Crystal, Symmetry, Theory, Remark, Result, expt.
NaScO2, Fd-3m, r²SCAN, -, volume 11.5 Å³ per atom, NaScO2 (R-3m): volume = 11.77 Å³/atom (diffraction)
LiEuOTe, P4/nmm, r²SCAN, -, density 6.02 g/cm³; energy above competing phases 38 meV/atom; cohesive energy 4.31 eV/atom; states at Fermi level 0.89 per eV per atom, -
orthorhombic NaV₂O₄, No. 62, r²SCAN, -, largest atomic moment 1.23 μB; magnetisation 0.50 T; size of the spin polarisation at Fermi level 100 %; lead of parallel spins over the best other order 20 meV per magnetic atom, -
monoclinic Rb₂HgBr₄, No. 11, HSE06, -, calculated band gap 3.39 eV, -
cubic ErCuSn, No. 216, GGA-PBE, -, volume 22.2 Å³ per atom, -
tetragonal K₂AlF₅, No. 123, HSE06, -, volume 16.6 Å³ per atom, volume = 16.45 Å³/atom (diffraction)
Ho3Au3Sb4, I-43d, GGA-PBE, 4f moments left out, net moment 0.00 μB per atom, -
tetragonal GdFeNi₄Si₃, No. 123, r²SCAN, -, energy of formation -0.62 eV per atom, -